Computed values

fluorite-type PtGa<sub>2</sub> (Fm-3m, cubic)
functional: DFT (PBE)
volume: 18.2 Å³ per atom
experiment: volume 17.21 Å³/atom (diffraction)